According to PBEsol, the (112̄0) surface of Sn₄GeSeTe₄ (space group #160) (film thickness 8.7 Å) has an ionization energy of 4.54 eV.
At the r2SCAN+D3(BJ) level, In₃PSbAs (space group #25) shows a volume of 29.1 Å³ per atom.
At the LDA level, a Sb dopant on a S site (Sb_S) in zinc thiochromite (space group #141) (1/16 substitution) shows a net spin moment of the cell of 22.95 μB and a largest spin moment on one atom of 3.252 μB.
At the MACE-MPA-0 (machine-learned potential) level, an Al dopant on a Zn site (Al_Zn) (site 2 of 2) in ordered Cd₀.₅Zn₀.₅S (space group #160) (1/8 substitution) shows a substitution energy of -0.15 eV.
According to PBE, Pt₄Pd₂Ge₃ (space group #38) has a lattice constant a of 3.659 Å, a lattice constant b of 11.51 Å, a lattice constant c of 6.709 Å, a density of 14.23 g/cm³, a mean distance to the nearest neighbour of 2.529 Å and a shortest distance between two atoms of 2.464 Å.
At the PBE+D3(BJ) level, a 2D sheet of HfSSe (space group #164) (2L) shows a mean distance to the nearest neighbour of 2.582 Å, a height between the outermost atoms of 8.988 Å and a mean spacing of the layers of 5.954 Å.
According to SevenNet-l3i5 (machine-learned potential), LuLaO₂Cl₂ (space group #74) has a highest zone-centre vibration of the computed cell of 576.0 cm⁻¹.
According to r²SCAN, Sn₅CdO₆ (space group #25) (remark: doubtful: it includes the strain energy of another functional's geometry) has a formation energy of -1.29 eV per atom.
According to PW91, neutral Sb on the In site (Sb_In) (site 4 of 4) in AlGaIn₄Sb₆ (space group #6) (cell size N_atoms = 24) has a calculated gap between filled and empty levels of 0.000 eV.
According to PBEsol, a (111) film of Be2B (about 11 Å thick, with Mn for the outermost Be) has a work function of 3.89 eV.
At the r²SCAN level, the (112̄0) surface of ordered AlP₀.₄As₀.₆ (space group #160) (film thickness 4.0 Å) shows an electron affinity of 3.63 eV.
At the PBEsol level, a neutral N monovacancy (V_N) in hafnium mononitride (space group #194) (cell size N_atoms = 36) shows a mean outward shift of the defect site's first shell of neighbours of 0.026 Å and a largest shift of a host atom of 0.071 Å.
According to PET-OMat-S (machine-learned potential), L12 AlCu3 (space group Pm-3m) has an elastic Debye temperature of 364.3 K.
At the PBE+D3(BJ) level, a 2D sheet of ordered SnS₀.₅Se₁.₅ (space group #6) (2L) shows a cleavage energy of 0.36 J/m².
According to optB86b-vdW, the (111) surface of L12 TiZn3 (space group Pm-3m) (8.9 Å film) has a work function of 4.23 eV.
According to PBEsol, the (101̄0) surface of Sn₂AuPd₂Ag (space group #164) (film thickness 16.1 Å) (remark: doubtful: the cells may differ in a second way, such as a distortion that only some of them made, so their differences needn't come from the stated change) has a surface energy of 0.86 J/m².
At the PBEsol level, a neutral Cu monovacancy (V_Cu) in CuMgSb (space group #119) (24-atom supercell at -1.5% equibiaxial strain parallel to (001), pure elements as reservoirs) shows a formation energy of 0.08 eV.
According to PBEsol, GaMg₂AgS₄ (space group #31) has a calculated band gap of 2.16 eV.
According to HSE06@PBE, the (100) surface of Te₅Se (space group #3) (film thickness 17.4 Å) has an ionization energy of 5.25 eV.
According to GLLB-SC, CdZnBi₄S₈ (space group #82) has an electron effective mass of 0.29 electron masses.
According to PBE, a Br dopant on a S site (Br_S) in Hf₂CS (space group #166) (1/7 substitution) has a density of states within about 0.4 eV of the Fermi level of 0.326 states/eV per atom.
At the PBEsol level, the (010) surface of Fe₂SiP (space group #26) (film thickness 17.7 Å) (remark: doubtful) shows a work function of 4.38 eV.
At the vdW-DF level, the (110) surface of zinc-blende magnesium selenide (film thickness 6.3 Å) shows an electron affinity of 3.18 eV.
At the PET-OMAD-S (machine-learned potential) level, Li₄ClF₃ (space group #221) (remark: doubtful: the cell and its end members may not have kept one structure) shows an energy of mixing from LiF and LiCl in the Fm-3m structure of 159.8 meV/atom.
At the PBEsol level, SnHf₂GeO₈ (space group #119) shows an electron effective mass of 0.42 electron masses.
According to r²SCAN, a Hg dopant on an In site (Hg_In) (site 2 of 3) in a sheet of ordered Al₀.₂₅In₀.₇₅Se (1/9 substitution) has a calculated widest gap near the Fermi level of 1.905 eV and a calculated gap between filled and empty levels of 0.000 eV.
According to PBE, a Sn dopant on a Zr site (Sn_Zr) (site 3 of 3) in ordered Hf₀.₁₂₅Zr₀.₈₇₅N (space group #139) (7.14% Sn-doped) has a density of states within about 0.4 eV of the Fermi level of 0.345 states/eV per atom.
At the HSE06 level, a Cd dopant on an In site (Cd_In) in ordered Sc₀.₆In₀.₄N (space group #12) (12.5% Cd-doped) (remark: doubtful: the moment doesn't fit the electron count, so bands are partly filled on this k-mesh) shows a calculated widest gap near the Fermi level of 2.503 eV, a calculated gap between filled and empty levels of 0.000 eV, a net spin moment of the cell of 0.500 μB and a largest spin moment on one atom of 0.080 μB.
At the r2SCAN+rVV10 level, the (010) surface of scandium sesquisulfide (space group #12) (film thickness 21.9 Å) (remark: doubtful: it includes the strain energy of another functional's geometry) shows a surface energy of 0.75 J/m².
At the r²SCAN level, a neutral Nb-on-Li antisite (next to 2 Cu, 2 Li, 6 Nb and 1 Zr) in LiZrNbCu (space group Pmm2) (32-atom cell, from the pure elements) (remark: doubtful: it includes the strain energy of another functional's geometry) shows a formation energy of 0.24 eV.
At the vdW-DF-C09 level, the (0001) surface of hexagonal lutetia (film thickness 11.4 Å) shows an ionization energy of 6.49 eV.
At the PBE level, cubic elpasolite CrKRb₂F₆ shows a lattice constant a of 8.968 Å. Experiment gives it a = 8.817 Å (diffraction).